Calculated properties

| compound | space group | system | method | remark | result | measured |
|---|---|---|---|---|---|---|
| MgPbSeTe | R3m, #160 | - | r²SCAN | - | directionally averaged hole effective mass (harmonic mean) 0.297 m0 | - |
| chalcopyrite MgSiP2 | I-42d | - | r²SCAN | - | volume per atom 20.9 Å^3/atom | volume = 20.65 Å³/atom (diffraction) |
| TaNi3(100) | Pmmn, #59 | 6.4 Å film | GGA-PBE | - | density of states within about 0.2 eV of the Fermi energy 0.463 states/eV per atom | - |
| Ta3NbC4 | Cmmm, #65 | Pb on the Ta site (site 2 of 2), 1 in 12 | r²SCAN | - | ΔE_sub 8.02 eV | - |
| Al3In | I4/mmm | neutral In vacancy, 36-atom cell, In-rich | r²SCAN | - | formation energy 0.24 eV | - |
| Al2PAs | R3m, #160 | - | GGA-PBE | - | heat of formation -0.55 eV per atom | - |
| ScInN2 | R-3m | O substituting for N, 1 in 14 | GGA-PBEsol | - | calculated width of the largest electronic gap close to EF 1.958 eV; calculated energy gap between occupied and unoccupied states 0.000 eV | - |
| LaNi2SnSi(100) | I4mm, #107 | 8.5 Å film | r²SCAN | - | density of states within about 0.2 eV of the Fermi energy 0.584 states/eV per atom | - |
| CoNiSi4 | P4/mmm, #123 | - | MACE-MPA-0 (machine-learned potential) | - | heat of formation -0.45 eV per atom | - |
| Ti2Mo3(100) | C2/m, #12 | 12.7 Å film | GGA-PBEsol | - | density of states within about 0.2 eV of the Fermi energy 1.154 states/eV per atom | - |
| Mg3CdZn2O6 | P3m1, #156 | - | DFT-LDA | doubtful | average ε∞ 4.082; orientationally averaged refractive index in the long-wavelength limit 2.020 | - |
| Ge2Si(001) | Cmcm, #63 | 13.1 Å film, hydrogen-capped | HSE06@PBE | - | calculated lowest direct band-gap energy E_dir 0.907 eV | - |
| In2PN | P3m1 | Zn substituting for In (next to 3 N and 1 P), 1 in 18 | GGA-PBE | - | a 3.841 angstrom; lattice parameter c 6.466 angstrom; mean distance between the dopant and its 4 nearest neighbours 2.294 angstrom; volumetric strain based on volume per atom -1.558 % | - |
| BaSrHfPbO6 | Pmmm, #47 | - | GGA-PBEsol | - | D_calc 7.998 g/cm3; average nearest-neighbor distance ⟨dNN⟩ 2.239 angstrom; a 4.193 angstrom; b 5.896 angstrom; lattice parameter c 5.933 angstrom; mean nearest-neighbour (NN) distance of barium for a coordination number of 12 2.975 angstrom | - |
| ScCuS2 | P3m1, #156 | - | GGA-PBEsol | - | calculated bandgap energy 0.76 eV | band gap = 1.8 eV (optical absorption) |
| ZrSnS2Se2 | Pm, #6 | sheet, 1 layer | MACE-MPA-0+D3(BJ) (machine-learned potential) | - | cleavage energy 0.41 J/m^2 | - |
| Bi2O2Te | I4/mmm | (101) surface, 11.5 Å film | GGA-PBE | - | surface energy per unit area 0.36 J/m^2 | - |
| Al8P6SbAs | R3m | - | r2SCANh | doubtful: it includes the strain energy of another functional's geometry | enthalpy of mixing ΔH_mix from the R3m end members Al4P3As and Al4P3Sb 7.367 meV per atom | - |
| η-AuSn4 | Ccce, #68 | - | PBE+D3 | - | density of states within about 0.4 eV of the Fermi energy 0.416 states/eV per atom | - |
| WMoSeSTe2 | P3m1, #156 | neutral Mo vacancy (next to 3 Se and 3 Te), 36-atom cell, from the pure elements | GGA-PBE | doubtful: it includes the strain energy of another functional's geometry | formation energy 3.64 eV | - |
| CuAlTe2 | R-3m, #166 | neutral interstitial H, 28-atom cell, from the pure elements | PET-OMat-S (machine-learned potential) | - | formation energy 0.80 eV | - |
| 2H-AlP(11-20) | - | 9.7 Å film | DFT-LDA | - | ionization energy 5.83 eV | - |
| LaB6 | Pm-3m, #221 | - | vdW-DF-cx | - | density of states within about 0.4 eV of the Fermi energy 0.132 states/eV per atom | - |
| Si9C | Imm2 | (100) surface, 5.5 Å film | GGA-PBEsol | - | calculated bandgap energy 0.00 eV | - |